Task: estimate the r2SCAN+D3 result for PbBrF (space group P4/nmm).
Answer: elastic constant C33 44.5 GPa, elastic constant C44 22.2 GPa and elastic constant C66 31.7 GPa

Q: What does r2SCAN give for CePO4 (space group P21/c)?
A: The spin moment of Ce is 0.95 μB.

Task: estimate the revPBE+D3 result for epsilon-CoSi.
Answer: volume 10 Å³/atom

As measured, Be2(BO3)(OH) (Pbca) has a refractive index of 1.591 (hambergite, at 589 nm, single tabulated index) and a size of the birefringence of 0.072 (hambergite, single crystal, at 589 nm, natural mineral).
Task: estimate the LDA result for Be2(BO3)(OH) (space group Pbca) (remark: of the electrons alone, at long wavelengths).
Answer: refractive index 1.65 and birefringence 0.0850

Task: estimate the r2SCAN result for ScCu2 (space group I4/mmm).
Answer: energy of formation -0.2 eV/atom

Task: estimate the AM05 result for pyrite-type OsTe2.
Answer: energy of formation -0.1 eV/atom

Measurements on SiC (F-43m) find a shear modulus of 191 GPa (β), a Young's modulus of 440 GPa (polycrystal, CVD, over 99.99% dense), a Poisson's ratio of 0.19 (β), a C11 of 395 GPa and a C12 of 142 GPa (β, single crystal, 298 K).
Q: What does SCAN give for β-SiC?
A: The isotropic shear modulus is 204 GPa, the isotropic Young's modulus is 471 GPa, the isotropic Poisson's ratio is 0.153, the elastic constant C11 is 414 GPa, the elastic constant C12 is 132 GPa and the elastic constant C13 is 132 GPa.

Experiment gives Bi (R-3m) a volume of 35.39 Å³/atom (diffraction).
Q: What does AM05 give for rhombohedral Bi (space group R-3m)?
A: The volume is 35 Å³/atom.

Measurements on CeRu4Sb12 (Im-3) find a bulk modulus of 96.6 GPa (filled skutterudite, single crystal, 4.2 K, ultrasonic phase comparison).
Task: estimate the PBEsol result for filled skutterudite CeRu4Sb12.
Answer: bulk modulus 107 GPa

Task: estimate the vdW-DF-cx result for NiSO4·H2O (space group C2/c) (remark: in its own antiferromagnetic order).
Answer: net moment 0.0 μB/atom

Task: estimate the SCAN result for Nb3Au (space group Pm-3n).
Answer: energy of formation -0.2 eV/atom

Q: What does HSEsol give for hexagonal HoMnO3 (space group P63cm)?
A: The elastic constant C33 is 367 GPa, the elastic constant C44 is 110 GPa and the elastic constant C66 is 63.3 GPa.

Task: estimate the BEEF-vdW result for chalcopyrite CuGaTe2.
Answer: elastic constant C33 61.4 GPa, elastic constant C44 30.1 GPa and elastic constant C66 30.4 GPa

In the lab, CaBr2 (Pnnm) shows a = 6.584, b = 6.871, c = 4.342 Å (diffraction, on the paper's own axes).
Task: estimate the revPBE+D3 result for orthorhombic CaBr2.
Answer: lattice constant a 6.447 Å, lattice constant b 6.888 Å and lattice constant c 4.295 Å

Experiment gives MnF2 (P42/mnm) a = 4.865 Å (rutile, X-ray diffraction).
Q: What does MS2 give for rutile MnF2?
A: The lattice constant a is 4.881 Å and the lattice constant c is 3.312 Å.

In experiments on NaAsS2 (P21/c), the band gap is 2.23 eV.
Task: estimate the GLLB-SC result for NaAsS2 (space group P21/c) (single point on the r2SCAN geometry).
Answer: theoretical least direct gap 2.37 eV

In the lab, SiS2 (Ibam) shows a = 5.564 Å (structure determination, on the paper's own axes).
Q: What does PBE0 give for orthorhombic SiS2?
A: The lattice constant a is 6.277 Å, the lattice constant b is 10.973 Å and the lattice constant c is 5.558 Å.

As measured, SrMoO4 (I41/a) has a formation enthalpy of -1561.1 kJ/mol, or -2.6966 eV/atom (298 K).
Task: estimate the RPBE result for scheelite-type SrMoO4.
Answer: energy of formation -2.5 eV/atom

Q: What does BEEF-vdW give for tantalum chloride (TaCl5) (space group C2/m)?
A: The lattice constant a is 19.166 Å, the lattice constant b is 18.463 Å, the lattice constant c is 6.170 Å and the cell angle β is 90.86 degrees.

Task: estimate the rVV10 result for NaInO2 (space group R-3m).
Answer: volume 13 Å³/atom

In the lab, CaWO4 (I41/a) shows a refractive index of 1.94 (at 420 nm) and a size of the birefringence of 0.017 (scheelite, at 589 nm).
Task: estimate the r2SCAN with independent particles and G0W0's gap, at long wavelengths result for calcium tungsten oxide (CaWO4) (space group I41/a) (single point on the r2SCAN geometry).
Answer: refractive index 1.92 and birefringence 0.0395

Task: estimate the vdW-DF2 result for pyrite-type NiSe2 (space group Pa-3) (remark: in its own antiferromagnetic order).
Answer: net moment 0.0 μB/atom

Q: What does PBE give for hcp Lu?
A: The net moment is 0.0 μB/atom.

Measurements on KI (Fm-3m) find a refractive index of 1.68 (rocksalt, single crystal).
Task: estimate the r2SCAN+rVV10 with independent particles and HSE06's gap, at long wavelengths result for potassium iodide (KI) (space group Fm-3m) (cell and ions relaxed in r2SCAN+rVV10).
Answer: refractive index 1.72 and birefringence 0.000